With DFT-PBEsol, we obtain for AlRh2Ir [P4/mmm] a C33 of 349.3 GPa, a C44 of 149.0 GPa, an orientationally averaged unscreened plasma frequency of 5.900 eV, an intraband plasma energy for polarisation parallel to the basal plane of 6.365 eV, a c-axis Drude plasma frequency of 4.838 eV and a directionally averaged resistivity–mean free path product of 6.920 10⁻¹⁶ Ω m².
Calculations on ZrHfPb2O6 [P4/mmm] with DFT-PBEsol yield an E_form of -2.59 eV atom⁻¹.
Calculations on NiSrSi2O6 [C2/c] (same cell size and shape as CaNiSi2O6) with DFT-PBEsol yield a net magnetization of 0.20 μ_B/atom.
With revPBE, we obtain for Pb2BiTaO6 [P4/mmm] a DOS near EF (about ±0.2 eV) of 0.150 states/eV per atom.
Calculations on ordered InP0.25As0.75 [I-42m] with DFT-PBE yield a ρ_calc of 5.153 g/cm^3, a mean NN distance of 2.627 Å, an a of 6.131 Å, a c-axis lattice parameter of 12.26 Å and an average In-site bond length (4 nearest neighbors) of 2.655 Å.
Calculations on La2CoIn5Ga5 [I-4m2] (-0.5% biaxial strain in the (100) plane) with DFT-PBE yield a c-axis lattice parameter of 29.87 Å, a ρ_calc of 6.796 g/cm^3, a mean NN distance of 2.770 Å, a shortest In nearest-neighbour distance of 2.780 Å, a longest center-to-vertex distance in the In coordination polyhedron of 3.210 Å and a strain component in the direction normal to (100) of 0.412 %.
Calculations on Ti4Ni4GeSi3 [Pm] with DFT (LDA) (remark: doubtful: it includes the strain energy of another functional's geometry) yield an E_form of -0.88 eV atom⁻¹.
With DFT-PBEsol, we obtain for TiHf2N2O [I4/mmm] (at a pressure of 8 GPa) a DOS near EF (about ±0.2 eV) of 0.445 states/eV per atom.
Calculations on ordered Sn0.25Ge0.75 [P3m1] ((11-20) biaxial strain, ε∥ = +1.5%, ε⊥ = 0) with GFN1-xTB (tight binding) yield an E_strained − E_unstrained of 5.459 meV per atom and a mean in-plane stress (negative in compression) of 2.148 GPa.
In experiments on unstrained La2S3 (Pnma), the volume is 25.78 Å³/atom (diffraction). With DFT (LDA), we obtain for La2S3 [Pnma] (biaxial ε∥ = +1.5%, (001) plane) a volume of 24.0 Å³ per atom.
Calculations on SnHfSe4 [Cmmm] with DFT-PBEsol yield a ρ_calc of 6.461 g/cm^3, a mean NN distance of 2.635 Å, an a of 8.879 Å, a unit-cell edge length b of 9.051 Å, a c-axis lattice parameter of 3.922 Å and an average Sn-site bond length (6 nearest neighbors) of 2.693 Å.
As measured, MgK2F4 (I4/mmm) has a = 3.995 Å (K2NiF4 type) and a density of 2.88 g/cm³ (pycnometry). Calculations on K2NiF4-type MgK2F4 with DFT-PBEsol yield an a of 3.965 Å, a c-axis lattice parameter of 13.10 Å, a ρ_calc of 2.879 g/cm^3 and a mean NN distance of 2.168 Å.
With MACE-MPA-0 (machine-learned potential), we obtain for Ge5Si9 [C2] (biaxial ε∥ = +0.8%, (001) plane) an E_strained − E_unstrained of 1.211 meV per atom and a mean in-plane stress (negative in compression) of 1.129 GPa.
Experimentally, InSe (P63/mmc) has a highest zone-centre phonon of 227 cm⁻¹ (micro-Raman at room temperature). Calculations on beta-InSe [P63/mmc] with PBE+D3(BJ) (remark: without LO-TO splitting) yield a highest-frequency Γ mode without LO–TO splitting of 223 cm-1.
With DFT-PBE, we obtain for ordered In0.5Ga0.5As [R3m] (biaxial ε∥ = -1.5%, (0001) plane) an E_strained − E_unstrained of 4.534 meV per atom and a mean in-plane stress (negative in compression) of -1.815 GPa.
Calculations on SnAgLa3S7 [P63] with DFT-PBE yield a volume of 24.1 Å³ per atom.
With DFT-PBEsol, we obtain for BaLiH3 [Pm-3m] a Voigt–Reuss–Hill shear modulus of 43.22 GPa, a polycrystalline Young's modulus (Hill) of 96.36 GPa, a C11 of 95.40 GPa, a C12 of 14.85 GPa and a C44 of 45.29 GPa.
Calculations on Hf3CN2 [C2/m] (C2/m order with 44% unlike pairs) with DFT (LDA) yield a DOS near EF (about ±0.4 eV) of 0.238 states/eV per atom and a ΔE relative to the C2/m ordered structure (50% unlike pairs) of -0.491 meV per atom.
With WC, we obtain for Cd3Na2Te4 [P-43m] a harmonic mean of the directional hole effective masses of 0.252 m₀.
With DFT (LDA), we obtain for Ti2ZrPb3O9 [Pmm2] (uniaxial [100] strain of +0.75%) a volume of 12.9 Å³ per atom.
Calculations on CdZn2S2Te [P3m1] (+1% biaxial strain in the (11-20) plane) with DFT-PBEsol yield a strain component in the direction normal to (11-20) of -0.941 %.
With WC, we obtain for ordered Zr0.5Ti0.5N [P4/mmm] (remark: doubtful: it includes the strain energy of another functional's geometry) a total energy with respect to the P-6m2 structure of -50.12 meV per atom.
Calculations on GeSi2O6 [C2] (-0.75% biaxial strain in the (001) plane) with DFT-PBE yield a volume of 13.5 Å³ per atom.
Calculations on HgCuO2 [P3m1] with DFT-PBEsol yield a ρ_calc of 9.023 g/cm^3, a mean NN distance of 1.986 Å, an a of 3.241 Å, a c-axis lattice parameter of 5.992 Å and an average Cu-site bond length (4 nearest neighbors) of 1.947 Å.